Simulation summary

CrNbF6 (I4/mmm, #139), +3% isotropic strain within the (001) plane
functional: r2SCAN meta-GGA
lattice constant a: 5.823 Å
c: 8.446 Å
volumetric mass density: 3.002 g/cm3
⟨d_NN⟩: 2.002 Å
smallest first-neighbour distance of niobium: 1.911 Å
longest Nb bond length in the first coordination shell: 2.061 Å
experiment: unstrained CrNbF6 (I4/mmm): a = 5.54, c = 8.453 Å (powder diffraction)

WSeTe (P-6m2, #187)
functional: PBE+D3(BJ)
lattice constant a: 3.385 Å
c: 13.28 Å
volumetric mass density: 9.839 g/cm3
⟨d_NN⟩: 2.633 Å
smallest first-neighbour distance of tungsten: 2.557 Å
longest W bond length in the first coordination shell: 2.708 Å

Sn6SiO8 (P63mc, #186), -0.5% strain applied along the [0001] axis
functional: DFT (PBE)
lattice constant a: 7.415 Å
c: 12.00 Å
volumetric mass density: 5.049 g/cm3
⟨d_NN⟩: 1.957 Å
smallest first-neighbour distance of tin: 2.092 Å
longest Sn bond length in the first coordination shell: 2.115 Å
experiment: unstrained Sn6SiO8 (P63mc): a = 7.374, c = 11.96 Å (diffraction)

InGaS2 (R3m), +1% biaxial strain in the (0001) plane
functional: PBE+D3(BJ)
lattice constant a: 3.760 Å
c: 23.47 Å
volumetric mass density: 4.311 g/cm3
⟨d_NN⟩: 2.451 Å
smallest first-neighbour distance of gallium: 2.394 Å
longest Ga bond length in the first coordination shell: 2.627 Å

HgCuAs (P4/nmm, #129)
functional: DFT (PBE)
lattice constant a: 3.935 Å
c: 7.381 Å
volumetric mass density: 9.854 g/cm3
⟨d_NN⟩: 2.503 Å
smallest first-neighbour distance of mercury: 2.782 Å
longest Hg bond length in the first coordination shell: 2.889 Å

WMo3O12 (Pm, #6), -1.5% isotropic strain within the (001) plane
functional: rev-vdW-DF2
lattice constant a: 3.811 Å
b-axis length: 3.666 Å
c: 14.53 Å
volumetric mass density: 5.432 g/cm3
⟨d_NN⟩: 1.775 Å
smallest first-neighbour distance of tungsten: 1.710 Å

SrCo4CrO7 (Cmc21)
functional: PBE+U
lattice constant a: 6.174 Å
b-axis length: 10.42 Å
c: 9.949 Å

GeSi3C6 (R3m, #160), 4 GPa
functional: rev-vdW-DF2
lattice constant a: 2.796 Å
c: 43.50 Å
volumetric mass density: 3.873 g/cm3
⟨d_NN⟩: 1.736 Å
smallest first-neighbour distance of silicon: 1.807 Å
longest Si bond length in the first coordination shell: 2.369 Å

GaVO4 (Cmmm, #65)
functional: DFT (PBEsol)
lattice constant a: 6.288 Å
b-axis length: 6.586 Å
c: 2.854 Å
volumetric mass density: 5.188 g/cm3
⟨d_NN⟩: 1.875 Å

SmLaSb2Te2 (P4mm, #99)
functional: DFT (PBEsol)
lattice constant a: 4.341 Å
c: 9.301 Å
volumetric mass density: 7.467 g/cm3
⟨d_NN⟩: 3.140 Å

Ti3NiO6 (R3, #146)
functional: DFT (PBE)
lattice constant a: 5.053 Å
c: 14.16 Å
volumetric mass density: 4.744 g/cm3
⟨d_NN⟩: 1.942 Å

Pt3TeSe5 (P31m, #157), +1.5% strain applied along the [11-20] axis
functional: rev-vdW-DF2
lattice constant a: 6.645 Å
c: 5.003 Å
volumetric mass density: 9.523 g/cm3
⟨d_NN⟩: 2.562 Å
smallest first-neighbour distance of selenium: 2.545 Å
longest Se bond length in the first coordination shell: 2.581 Å

CaFe2P2 (I4/mmm, #139), 2.5 GPa
functional: DFT (PBEsol)
lattice constant a: 3.778 Å
c: 9.496 Å
volumetric mass density: 5.235 g/cm3
⟨d_NN⟩: 2.336 Å
avg. NN distance at the Ca site (22 neighbors): 3.183 Å
experiment: CaFe2P2 (I4/mmm) at ambient pressure: a = 3.855, c = 9.985 Å (diffraction)

Sn5S9Se (P3m1, #156)
functional: PBE+D3(BJ)
lattice constant a: 3.685 Å
c: 29.11 Å
volumetric mass density: 4.663 g/cm3
⟨d_NN⟩: 2.594 Å

double perovskite Sr2ZnWO6 (P21/c, #14)
functional: DFT (PBE)
lattice constant a: 5.676 Å
b-axis length: 5.677 Å
c: 9.810 Å
volumetric mass density: 6.699 g/cm3
⟨d_NN⟩: 2.077 Å
conventional unit cell angle β: 125.3 °
experiment: a = 5.63, b = 5.606 Å (powder X-ray diffraction, on the paper's own axes)

NbVN2 (Pmma), +1% biaxial strain in the (010) plane
functional: DFT (PBE)
lattice constant a: 5.432 Å
b-axis length: 2.883 Å
c: 5.056 Å
volumetric mass density: 7.209 g/cm3
⟨d_NN⟩: 2.150 Å
smallest first-neighbour distance of nitrogen: 2.146 Å